Computed values

Compound; Symmetry; Case; experiment; Functional; Remark; Result
RbNbF3 (rubidium niobium fluoride); #221; uniaxial strain ε = -1.2% along [110]; -; GGA-PBE; -; "ρ 4.728 g/cm3; ⟨dNN⟩ 2.351 angstrom; d_min(Rb–first shell) 3.043 angstrom; longest center-to-vertex distance in the Rb coordination polyhedron 3.119 angstrom; mean lateral strain ε_lat 0.613 %"
CsCl-type RuAl; -; -; density = 7.87 g/cm³ (CsCl type (B2), theoretical density), a = 2.992 Å (quoted from Fleischer et al.); GGA-PBE; -; "ρ 7.853 g/cm3; ⟨dNN⟩ 2.601 angstrom; lattice parameter a 3.003 angstrom; ⟨d⟩ from the Al site to its 8 NNs 2.601 angstrom"
MgHg2S3 (magnesium mercury sulfide); #156; -; -; GGA-PBEsol; -; "ρ 5.897 g/cm3; ⟨dNN⟩ 2.499 angstrom; lattice parameter a 4.121 angstrom; lattice parameter c 9.985 angstrom; ⟨d⟩ from the Hg site to its 4 NNs 2.541 angstrom"
SiZrO4; #65; -; SiZrO4 (zircon, I41/amd): density = 4.69 g/cm³ (298 K); LDA; -; "ρ 5.019 g/cm3; ⟨dNN⟩ 1.841 angstrom; lattice parameter a 6.337 angstrom; b-axis length 6.506 angstrom; lattice parameter c 2.942 angstrom; ⟨d⟩ from the Zr site to its 6 NNs 2.059 angstrom"
Bi2RuAlO6 (bismuth ruthenium aluminum oxide); #123; -; -; GGA-PBE; -; "ρ 9.018 g/cm3; ⟨dNN⟩ 2.075 angstrom; lattice parameter a 3.886 angstrom; lattice parameter c 7.827 angstrom; ⟨d⟩ from the Ru site to its 6 NNs 1.972 angstrom"
Ti3GeO8; #10; -; -; GGA-PBE; -; "ρ 4.562 g/cm3; ⟨dNN⟩ 1.937 angstrom; lattice parameter a 4.611 angstrom; b-axis length 2.944 angstrom; lattice parameter c 9.230 angstrom; interaxial angle β in the conventional cell 90.22 degrees"
Pb2TiSnO6 (lead titanium tin oxide); #25; -; -; r²SCAN; -; "ρ 8.571 g/cm3; ⟨dNN⟩ 2.063 angstrom; lattice parameter a 4.020 angstrom; b-axis length 5.671 angstrom; lattice parameter c 5.753 angstrom; ⟨d⟩ from the Ti site to its 6 NNs 1.992 angstrom"
Hf2GeO6; #164; -; -; GGA-PBEsol; -; "ρ 9.516 g/cm3; ⟨dNN⟩ 2.101 angstrom; lattice parameter a 3.516 angstrom; lattice parameter c 8.568 angstrom; ⟨d⟩ from the Ge site to its 8 NNs 2.092 angstrom"
bcc Cd; -; -; Cd (hexagonal, P63/mmc): density = 8.65 g/cm³ (298 K); r²SCAN; -; "ρ 8.454 g/cm3; ⟨dNN⟩ 3.061 angstrom; lattice parameter a 3.535 angstrom; shortest Cd nearest-neighbor distance 3.061 angstrom"
PbVSe3 (lead vanadium selenide); #221; -; -; GGA-PBEsol; not the ground state; "ρ 7.185 g/cm3; ⟨dNN⟩ 2.628 angstrom; lattice parameter a 4.855 angstrom; ⟨d⟩ from the Se site to its 2 NNs 2.427 angstrom"
RbSb2 (rubidium antimonide); #227; -; -; GGA-PBEsol; -; "ρ 5.621 g/cm3; ⟨dNN⟩ 3.438 angstrom; lattice parameter a 9.195 angstrom; ⟨d⟩ from the Rb site to its 16 NNs 3.855 angstrom"
wurtzite CdS; P63mc; -; density = 4.82 g/cm³ (hexagonal, 298 K), a = 4.136, c = 6.714 Å; GGA-PBEsol; -; "ρ 4.823 g/cm3; ⟨dNN⟩ 2.527 angstrom; lattice parameter a 4.133 angstrom; lattice parameter c 6.725 angstrom; ⟨d⟩ from the S site to its 4 NNs 2.528 angstrom"
In2Al2As3P; Amm2; -; -; r²SCAN; -; "ρ 4.509 g/cm3; ⟨dNN⟩ 2.476 angstrom"
BaS2 (barium sulfide); #139; -; BaS2 (YbS2 type, C2/c): density = 3.84 g/cm³ (single crystal, X-ray density, X-ray diffraction); GGA-PBE; -; "ρ 3.593 g/cm3; ⟨dNN⟩ 2.508 angstrom; lattice parameter a 4.332 angstrom; lattice parameter c 9.922 angstrom; avg. 1NN shell distance (S site) 2.139 angstrom"
SnZnO2 (tin zinc oxide); #8; at 12 gigapascals; -; GGA-PBEsol; -; "ρ 6.985 g/cm3; ⟨dNN⟩ 1.959 angstrom; shortest Sn nearest-neighbor distance 2.134 angstrom"
ZnPbPSb; #24; -; -; GGA-PBEsol; -; "ρ 6.417 g/cm3; ⟨dNN⟩ 2.506 angstrom; lattice parameter a 5.966 angstrom; b-axis length 5.982 angstrom; lattice parameter c 12.34 angstrom; ⟨d⟩ from the Pb site to its 4 NNs 2.774 angstrom"
HfNb3S8; C2/m; -; -; PBE+D3(BJ); -; "ρ 5.209 g/cm3; ⟨dNN⟩ 2.477 angstrom"
NbSi; Cmmm; -; -; r²SCAN; -; "ρ 6.408 g/cm3; ⟨dNN⟩ 2.590 angstrom; lattice parameter a 3.559 angstrom; b-axis length 4.681 angstrom; lattice parameter c 3.765 angstrom; ⟨d⟩ from the Nb site to its 12 NNs 2.845 angstrom"
B2 ScAl; -; -1.5% (001) biaxial strain; -; GGA-PBEsol; -; "ρ 3.215 g/cm3; ⟨dNN⟩ 2.891 angstrom; d_min(Sc–first shell) 2.891 angstrom; longest center-to-vertex distance in the Sc coordination polyhedron 2.891 angstrom; strain along the (001) plane normal 2.398 %"
V6PtSi (vanadium platinum silicide); #200; -2.25% (001) biaxial strain; -; GGA-PBE; -; "ρ 8.378 g/cm3; ⟨dNN⟩ 2.383 angstrom; d_min(Si–first shell) 2.595 angstrom; longest center-to-vertex distance in the Si coordination polyhedron 2.668 angstrom; strain along the (001) plane normal 1.736 %"
Co-Ni-Al compound Co4Ni3Al7; #156; -; -; GGA-PBE; -; "ρ 5.544 g/cm3; ⟨dNN⟩ 2.448 angstrom; lattice parameter a 2.726 angstrom; lattice parameter c 27.95 angstrom; ⟨d⟩ from the Ni site to its 12 NNs 2.603 angstrom"
HfZr2TiSe8 (hafnium zirconium titanium selenide); #160; -; -; GGA-PBEsol; -; "ρ 6.976 g/cm3; ⟨dNN⟩ 2.633 angstrom; lattice parameter a 4.917 angstrom; lattice parameter c 35.49 angstrom; avg. 1NN shell distance (Se site) 2.997 angstrom"
TiHf2NbS8 (titanium hafnium niobium sulfide); #35; -; -; r²SCAN; -; "ρ 4.901 g/cm3; ⟨dNN⟩ 2.418 angstrom; lattice parameter a 8.454 angstrom; b-axis length 8.524 angstrom; lattice parameter c 7.092 angstrom; ⟨d⟩ from the S site to its 3 NNs 2.485 angstrom"
Pb2TiNbO6 (lead titanium niobium oxide); #123; -; -; GGA-PBEsol; -; "ρ 8.554 g/cm3; ⟨dNN⟩ 2.131 angstrom; lattice parameter a 3.984 angstrom; lattice parameter c 7.962 angstrom; ⟨d⟩ from the Pb site to its 12 NNs 2.819 angstrom"